Computed values

* orthorhombic Ga₃PAs₂(100) surface [Imm2], 8.0 Å film: DFT-PBE electron affinity (EA) 3.9 eV
* NaTl-type LiZn [Fd-3m], (111) surface, 10.7 Å film: DFT (r2SCAN) (remark: doubtful: it includes the strain energy of another functional's geometry) surface energy per unit area 0.7 J m⁻²
* ZrSeS, sheet: HSE06@PBE electron affinity (EA) 4.9 eV
* rock-salt ZnO [Fm-3m], (001) surface, 19.2 Å film: DFT-PBEsol surface energy per unit area 0.8 J m⁻²
* tetragonal AuBr [P4₂/ncm], Zn on the Au site (ZnAu), 1 in 16: PBE+D3(BJ) a 4.157 angstrom, c lattice constant 12.63 angstrom, mean dopant-site bond length (CN = 2) 2.705 angstrom, per-atom volume change ΔV/V0 -0.144 %
* tetragonal TiRu₂Al [P4/mmm], neutral vacancy on the Ru sublattice (VRu), 32-atom cell: optB88-vdW (remark: doubtful) density of electronic states g(E) within roughly 0.4 eV on either side of the Fermi level 0.526 states/eV per atom
* B20 MnSi: DFT (r2SCAN) density of electronic states g(E) within roughly 0.2 eV on either side of the Fermi level 0.423 states/eV per atom, degree of spin polarisation around EF 5.80 %, largest single-site spin moment (m_max) 2.156 μ_B; vs observed: ordered moment = 0.4 μB (cubic B20, for Mn, 0 K)
* orthorhombic PtSi(010) surface, 7.2 Å film: PBE+rVV10L computed bandgap 0.0 eV; vs observed: bulk PtSi (B31, Pnma): band gap = 0 eV (a metal, no gap)